Simulation summary

Crystal  Symmetry  Case  measured  Functional  Computed lowest direct band-gap energy E_dir [eV]
InGa3P3As  R3m  -  -  GW (G0W0@r2SCAN)  1.243
RaPdCl6  R-3m  -  -  HLE17  0.832
C2Br4S2  P21/c  -  -  ωB97X  8.555
La2YScO6  P1  -  -  HSE  5.839
CdHg2MgTe4  I-4  -  -  TASK  1.336
LiCa2AgF6  R3  -  -  PBEsol+D3(BJ)  3.205
ScGaAl2N4  P3m1  +1% uniaxial strain along [0001], other dimensions held  -  r2SCAN0  5.239
LiO  P42/mnm  +1.6% uniaxial strain along [100]  unstrained LiO (P63/mmc): optical gap = 3.0 eV (powder, 295 K, UV/Vis diffuse reflectance)  DD-RSH-CAM  9.430